With r²SCAN+rVV10, we obtain for tetragonal NbAu₂AgTe₄ [#111] a calculated band gap of 1.05 eV. With HSE, we obtain for orthorhombic VCuK₂Se₂S₂ [#43] a calculated band gap of 1.64 eV. Calculations on γ-selenium(IV) oxide with HSE yield a calculated band gap of 5.12 eV. Calculations on orthorhombic Hg₃Rh [#65] with r²SCAN+rVV10 yield a calculated band gap of 0.00 eV. With HSE, we obtain for SOF2 [Cm] a calculated band gap of 6.68 eV. With HSE, we obtain for rhombohedral ordered Ga₁.₅Al₀.₅O₃ [#148] a calculated band gap of 5.21 eV. In the lab, Ga1.5Al0.5O3 (alloy, monoclinic beta, C2/m) shows a band gap of 5.15 eV (film, XPS energy loss onset). With DFT-LDA, we obtain for orthorhombic LiK₂Si₄As₅Te₂ [#36] a calculated band gap of 1.18 eV. Calculations on orthorhombic MgSrO₂ [#62] with r²SCAN yield a calculated band gap of 4.38 eV. With HSE, we obtain for cubic yttria a calculated band gap of 5.65 eV. In the lab, it shows a band gap of 5.6 eV (cubic). With r²SCAN, we obtain for MgZnSiO4 [R3] a calculated band gap of 4.22 eV. With HSE, we obtain for rhombohedral ordered GeSe₀.₇₅S₀.₂₅ [#160] a calculated band gap of 0.45 eV. As measured, GeSe0.75S0.25 (alloy, Pnma) has a band gap of 1.27 eV (nanostructure, diffuse reflectance). With HSE, we obtain for orthorhombic ZnHg₂Te₂Se [#44] a calculated band gap of 0.37 eV.